First-principles data

r2SCAN+rVV10 predicts that Nb₄C₂PF₂ (R3m) has a magnetic moment per atom of 0.0 μB/atom.
r2SCAN meta-GGA predicts that Na₇SbS₆ (R3) has a ΔEf of -1.0 eV/atom.
r2SCAN meta-GGA gives Sc(IO₃)(SeO₃) (P3) a density ρ of 4.12 g/cm3, a decomposition energy (negative if stable) of 50 meV atom⁻¹ and an atomization energy per atom of 4.20 eV/atom.
HSE06 hybrid DFT predicts that Cs2ZrI6 (P-3m1) has a calculated direct band gap of 2.61 eV.
r2SCAN meta-GGA gives BeIn2F4 (P21/c) (no spin) a mean atomic volume of 18 Å3/atom.
r2SCAN meta-GGA gives LiSn (P4/mmm) an electron-phonon resistivity at 300 K along the direction of highest conductivity of 7.14 μΩ-cm, a resistivity anisotropy ρ_max/ρ_min of 2.05, a ρph(77 K) from Ziman's formula with r2SCAN of 1.64 μΩ-cm, a r2SCAN relative temperature coefficient of the electron-phonon resistivity, d(ln ρ)/dT, at 300 K of 0.353 % per K, a r2SCAN Drude scattering time τ at 300 K of 7.4 fs and an intraband plasma energy at the r2SCAN level of 8.77 eV.
r2SCAN, from the optical spectrum gives Ba₂TiNbO₅S (P4mm) (wavelength: 633, thickness: 10) a Drude plasma energy ħω_p of 2.23 eV.
r2SCAN, at 0 K, by one route gives yttrium fluoride (Cmcm) a spontaneous polarization Ps of 0.0 μC/cm2.
r2SCAN meta-GGA gives Ni₃Be₂Si₄ (P3̄m1) a charge-current spin polarization Pj (majority spin positive) of 0.0 %.
a relaxation time of 10 fs in r2SCAN with spin-orbit coupling predicts that Hg2TeS (I-42d) (temperature: 300, doping: 20) has a power factor S²σ at optimal hole doping at 300 K for a relaxation time of 10 fs of 5.1 μW/(cm K²).
linear response in r2SCAN gives NbBeGa₂ (I4/mmm) a λ of 0.35.
an optimally tuned hybrid (PBE-based, with a spin-orbit correction) predicts that ordered Mg₀.₅Hg₀.₅O (P6₃/mmc) has a calculated Eg^dir − Eg (optimally tuned hybrid) of 0.29 eV.
r2SCAN+rVV10 gives NaPbBi (Cmmm) a mean atomic volume of 29 Å3/atom.
r2SCAN+rVV10 predicts that Tl₂TiS₃ (Cmcm) has a magnetic moment per atom of 0.0 μB/atom.
at 0 K, r2SCAN gives chalcopyrite MgSnP₂ a largest component of the clamped Pockels tensor of 3.27 pm/V, a maximum clamped electro-optic figure of merit n³r of 76.3 pm/V and a clamped n³r/ε in the optimal direction (ε parallel to the applied field) of 7.18 pm/V.
r2SCAN meta-GGA predicts that KLiSe (P4/nmm) has a mean atomic volume of 24 Å3/atom. Experiment gives KLiSe (P4/nmm) a volume of 24.62 Å³/atom (diffraction).
r2SCAN meta-GGA gives La3AlB (Pm-3m) a ΔEf of -0.1 eV/atom.
r2SCAN, of the electrons alone, at long wavelengths gives scheelite-type LuVO4 (I41/a) an optical refractive index of 2.201 and a Δn of 0.115.
HSE06 with spin-orbit coupling predicts that NaSbTe₂ (P6₃/mmc) has a difference between the direct and fundamental band gaps (HSE06+SOC) of 0.29 eV and a SOC-induced band gap narrowing (HSE06) of 0.12 eV.
r2SCAN+rVV10 gives LuHBr (R3̄m) a photon-energy span of the hyperbolic band of 0.00 eV, a C* of 7, a L* value of 59, a redness (a*) of -2, a b* component in CIE L*a*b* color space of -7 and a solar-weighted absorptance of a planar surface of 73 %.
r2SCAN+rVV10 gives B-vanadium pentoxide (C2/c) a density ρ of 4.29 g/cm3, a decomposition energy (negative if stable) of 19 meV atom⁻¹ and an atomization energy per atom of 5.93 eV/atom. As measured, V2O5 (Pmmn) has a cohesive energy of 5.56 eV per atom. As measured, V2O5 (shcherbinaite, Pmmn) has a density of 3.36 g/cm³ (synthetic).
r2SCAN+rVV10 predicts that NaMgP (P4/nmm) has a ΔEf of -0.8 eV/atom.
DD-r2SCANH with spin-orbit coupling gives GeHPO₃·H₂O (P1) a calculated electronic band gap of 7.2 eV.
DFT (PBEsol) gives LiAlSiS₄ (I4̄) a ΔEf of -1.0 eV/atom.
r2SCAN+rVV10, from the Fermi surface predicts that Ti2Au2Cd9 (I4/mmm) has a mean plasma energy ħω_p of 5.96 eV.
r2SCAN meta-GGA gives copper hydride (P6₃mc) a mean atomic volume of 8 Å3/atom. In experiments on it, the volume is 8.36 Å³/atom (diffraction).
r2SCAN, harmonic gives LaRhIn₂ (Cmcm) a frequency of the lowest-lying optic mode at the Brillouin-zone centre (r²SCAN, imaginary taken as negative) of 74 cm⁻¹, a maximum Γ-point phonon frequency ω_max (r²SCAN, no non-analytic term correction) of 157 cm⁻¹, a DFT (r2SCAN) frequency of the lowest-lying period-doubling lattice mode (imaginary taken as negative) of -10 cm⁻¹, a max. imag. phonon freq. (r2SCAN, listed as negative, 0 if none) of -10 cm⁻¹ and a highest r2SCAN phonon frequency of 167 cm⁻¹.
r2SCAN meta-GGA gives NaHfRuH₆ (I4̄) a ΔEf of -0.3 eV/atom.
r2SCAN+rVV10 predicts that NBBF (R3̄c) has a frequency of the lowest-lying optic mode at the zone centre of 29 cm⁻¹ and an ω_max(Γ) with LO–TO splitting of 1430 cm⁻¹.
HSE06 hybrid DFT predicts that monoclinic nickel diphosphide has an electronic band gap at the HSE06 level of 1.21 eV. Measurements on it find a band gap of 0.5 eV (monoclinic, polycrystal, thermal gap extrapolated to 0 K, resistivity vs temperature).
the learned potential PET-MAD, at its own relaxed structure and not DFT's gives Sc₃Pd₂Bi₃ (P3m1) a MLFF-relaxed volume of 23.99 Å3/atom, a formation energy (MLIP relaxation, no DFT) of -0.880 eV/atom and a ΔE_hull from MLFF-only structural relaxation of 29 meV atom⁻¹.
r2SCAN meta-GGA gives TiMoB₄ (Cmcm) a ΔEf of -0.7 eV/atom.